{"formula": "Ta5Nb3O12", "sg": "P1", "xc": "HSE06", "average volume per atom [Å3/atom]": 13.6}
{"formula": "monoclinic LiCa2Y2AsS4", "sg": "C2/m", "xc": "r2SCAN+rVV10", "average volume per atom [Å3/atom]": 22.4}
{"formula": "spinel LiV2O4", "xc": "SCAN", "average volume per atom [Å3/atom]": 9.8, "expt.": "volume = 10.00 Å³/atom (295 K, diffraction)"}
{"formula": "hexagonal Mg2AlB6", "sg": "P6/mmm", "xc": "r2SCAN", "average volume per atom [Å3/atom]": 9.1}
{"formula": "orthorhombic ZnAs2", "sg": "Pna2_1", "xc": "r2SCAN", "average volume per atom [Å3/atom]": 23.3, "expt.": "ZnAs2 (P21/c): volume = 23.29 Å³/atom (diffraction)"}
{"formula": "monoclinic Li2CaSnGeTe4", "sg": "Cm", "xc": "r2SCANh", "average volume per atom [Å3/atom]": 28.4}
{"formula": "Li3Ti5O8", "sg": "C2", "xc": "r2SCAN", "average volume per atom [Å3/atom]": 8.9}
{"formula": "tetragonal Rb4Bi4O11F", "sg": "P4/mmm", "xc": "r2SCAN+rVV10", "average volume per atom [Å3/atom]": 15.3}